Calculated properties

[r²SCAN] h-WO3 in P6/mmm, at 10 GPa: calculated E_gap = 1.04 eV; vs lab value: WO3 (hexagonal, P6/mmm): optical gap = 3.17 eV (nanostructure, hydrothermal nanosheet film grown with 20% ethanol, UV-Vis Tauc plot)
[SevenNet-l3i5 (machine-learned potential)] SnHfO4 in R-3m: cell volume per atom = 11.3 Å³ per atom
[HSE06@PBE] ordered Mg0.25Zn0.75O in P3m1, +1% biaxial strain in (0001), no Poisson relaxation: calculated E_gap = 2.95 eV; vs lab value: Mg0.25Zn0.75O (alloy, wurtzite, P63mc): band gap = 3.8 eV (film, 300 K, optical absorption)
[PBE] LiF in Fm-3m, under uniaxial strain of -1% in the [001] direction: cell volume per atom = 8.3 Å³ per atom; vs lab value: unstrained LiF (Fm-3m): volume = 8.17 Å³/atom (diffraction)
[PBE] Hf4C3N in Cmmm, under uniaxial strain of +1.5% in the [100] direction: mean density of states in a window of roughly ±0.2 eV centred on E_F = 0.164 states/eV per atom
[PBE] HfWO4 in P4/mmm: formation energy from the elements = -2.36 eV/atom
[r²SCAN] V2Ta3N5 in Amm2: density ρ = 11.94 g cm⁻³, ⟨d_NN⟩ = 2.153 Å, unit-cell edge length a = 2.800 Å, lattice parameter b = 2.877 Å, cell length c = 24.68 Å, V-site bond length averaged over the 6 nearest neighbours = 2.145 Å
[WC] W3Nb2 in Fmmm: mean density of states in a window of roughly ±0.2 eV centred on E_F = 0.541 states/eV per atom
[PBEsol] zinc-blende BP in F-43m, -4.5% biaxial strain in the (111) plane: static ε_r = 9.7; vs lab value: unstrained BP (cubic, F-43m): static permittivity = 11 (298 K)
[MACE-MPA-0 (machine-learned potential)] Hf3Na2Cl8 in R3m, biaxially strained by +1.5% in the (11-20) plane: cell volume per atom = 24.3 Å³ per atom
[PBE] VBiCs4Cl12 in R-3m: formation energy from the elements = -1.52 eV/atom
[r2SCAN+D3(BJ)] PtSnS4 in P3m1: cell volume per atom = 21.0 Å³ per atom
[rVV10] MnBr2 in C2/m, using the MnCl2 cell parameters: calculated E_gap = 1.03 eV; vs lab value: MnBr2 (P-3m1): band gap = 5.1 eV (film, 2 layers, 1.7 K, scanning tunnelling spectroscopy)
[PBE] SnIn2Ag2Sb in P-4m2 (remark: doubtful: it includes the strain energy of another functional's geometry): formation energy from the elements = 0.03 eV/atom
[rev-vdW-DF2] ordered Sn0.25Ge0.75S in Pm: cell volume per atom = 21.8 Å³ per atom
[EAM (force field)] ordered W0.2Mo0.8 in I4/m, biaxially strained by +1% in the (100) plane: cell volume per atom = 15.9 Å³ per atom